Calculated properties

TiPtS2Se2 (P2/m, #10) was studied in PBE+D3(BJ), where its E_form equals -0.75 eV per atom.

InGaNAs (R3m, #160) was studied in SevenNet-l3i5 (machine-learned potential), where its E_form equals -0.08 eV per atom.

Fe3CoB4 (C222, #21) was studied in DFT-PBE, where its near-Fermi-level density of states (DOS, window half-width ≈ 0.4 eV) equals 0.690 states/eV per atom, its spin polarization near the Fermi level equals -56.43 % and its maximum local spin moment equals 1.459 Bohr magnetons.

CoIr2 (P-3m1, #164) ((0001) in-plane biaxial strain of +2%) was studied in PET-OMat-S (machine-learned potential), where its ΔE vs. the undeformed cell equals 19.55 meV/atom and its mean in-plane normal stress in the tension-positive convention equals 11.31 GPa.

La2Y2N3F3 (Pm, #6) (uniaxial [001] strain of -1.6%) was studied in DFT-PBE, where its theoretical VBM–CBM gap equals 1.96 eV.

GaAl4As4Sb (R3m, #160) ((0001) in-plane biaxial strain of -0.8%) was studied in GFN1-xTB (tight binding), where its ΔE vs. the undeformed cell equals 1.104 meV/atom and its mean in-plane normal stress in the tension-positive convention equals -0.991 GPa.

CaAl2HfO6 (R32, #155) (at 7.5 gigapascals) was studied in CHGNet 0.3.0+D3(BJ) (machine-learned potential), where its volume per atom equals 9.5 Å^3/atom.

SiO2 (C2221, #20) ((001) in-plane biaxial strain of -2%) was studied in DFT-PBE, where its volume per atom equals 15.1 Å^3/atom. In the lab, unstrained SiO2 (C2221) shows a volume of 15.08 Å³/atom (diffraction).

CdHg2SeTe2 (P3m1, #156) was studied in Stillinger-Weber (force field), where its G_VRH equals 18.17 GPa, its Young's modulus (Voigt–Reuss–Hill average) equals 48.13 GPa, its stiffness matrix element C11 equals 71.81 GPa, its stiffness matrix element C12 equals 33.06 GPa, its stiffness matrix element C13 equals 31.39 GPa and its stiffness matrix element C33 equals 75.72 GPa.

Within SevenNet-0 (machine-learned potential), FeCoF4 (Cmmm, #65) (uniaxial [010] strain of -1.6%) is found to have a ΔE vs. the undeformed cell of 0.955 meV/atom and a uniaxial stress σ (positive in tension) of -1.549 GPa.

β-Zr2N2S (sheared by +0.75% between the [1-100] and [11-20] axes) was studied in HSE06@PBE, where its theoretical E_g (direct) equals 2.794 eV.

Within PBE+U, K2B2MnO6 (R-3m) is found to have a total magnetic moment per atom of 0.00 μB/atom.

Within DFT-PBEsol, TaSi3C4 (P3m1, #156) is found to have an a-axis lattice constant of 3.136 Å, a c of 21.13 Å, a density of 5.778 g/cm3, an avg. NN distance r_NN of 1.927 Å, a distance from silicon to the closest atom in its first coordination shell of 1.890 Å and a distance from Si to its farthest first-shell neighbor of 1.919 Å.

MgZnSe2 (P3m1, #156) ((0001) in-plane biaxial strain of -1.6%) was studied in PET-OMAD-S+D3(BJ) (machine-learned potential), where its lowest zone-centre optic mode frequency (negative when imaginary) equals 40.95 1/cm.

Within DFT-PBEsol, Co2GaAl (P4/mmm) (-0.8% biaxial strain in the (100) plane) is found to have a volume per atom of 11.4 Å^3/atom.

Within MACE-MPA-0 (machine-learned potential), LiMg7 (P-6m2, #187) is found to have an E_form of -0.01 eV per atom.

Within PET-OMAD-S (machine-learned potential), NbV4Si3 (I4/mcm, #140) is found to have a lowest zone-centre optic mode frequency (negative when imaginary) of 117.1 1/cm.

BaCaHf2O6 (P4/mmm) was studied in DFT-PBEsol, where its electron effective mass equals 0.48 m0.

Within DFT-PBEsol, TaSbO5 (I4mm) (at 20 GPa) (remark: doubtful) is found to have a theoretical E_g (direct) of 1.416 eV.

wurtzite MgSe (P63mc, #186) was studied in HSEsol, where its theoretical E_g (direct) equals 3.526 eV. When MgSe (zincblende, F-43m) is measured, the band gap is 4.0 eV.

Within DFT-PBE, Hf2CoNi3Si4 (C222, #21) ((001) in-plane biaxial strain of -1.5%) is found to have a near-Fermi-level density of states (DOS, window half-width ≈ 0.2 eV) of 0.550 states/eV per atom, a spin polarization near the Fermi level of 0.94 %, a maximum local spin moment of 0.550 Bohr magnetons, a ΔE vs. the undeformed cell of 6.518 meV/atom and a mean in-plane normal stress in the tension-positive convention of -4.940 GPa.

Within SevenNet-0 (machine-learned potential), Ag5AuSn2 (Amm2, #38) is found to have a lowest zone-centre optic mode frequency (negative when imaginary) of 29.06 1/cm.

α-BeCl2 ((001) plane strained biaxially by +3.6%, remaining dimensions unchanged) was studied in PET-OMat-S+D3(BJ) (machine-learned potential), where its ΔE vs. the undeformed cell equals 2.967 meV/atom and its mean in-plane normal stress in the tension-positive convention equals 0.529 GPa.

Within DFT-PBE, Mn4CoBi2 (I4/mcm) is found to have a volume per atom of 18.6 Å^3/atom.

Within PET-OMat-S (machine-learned potential), InBAlAs3 (Cm, #8) is found to have a volume per atom of 21.6 Å^3/atom.

In3Ga2AlAs6 (C2, #5) was studied in DFT-PBEsol, where its E_form equals -0.26 eV per atom.

Within MACE-MPA-0 (machine-learned potential), La2BiAlO6 (P4/mmm, #123) is found to have an E_form of -2.52 eV per atom.

In2AlPAs2 (Imm2) (+4.5% shear strain between [010] and [001]) was studied in TASK, where its electron effective mass equals 0.11 m0.

K4ZnP2 (R-3m, #166) was studied in DFT-PBE (remark: doubtful), where its low-frequency dielectric constant equals 8.8.

Within WC+SOC, TiTaCoAl5 (P4/mmm, #123) is found to have a near-Fermi-level density of states (DOS, window half-width ≈ 0.2 eV) of 0.618 states/eV per atom.

Within DFT (LDA), TiZrO4 (Cmmm, #65) is found to have a volume per atom of 11.2 Å^3/atom.

SrCdF4 (R-3m) (at 8 GPa) was studied in DFT-PBEsol, where its volume per atom equals 13.5 Å^3/atom.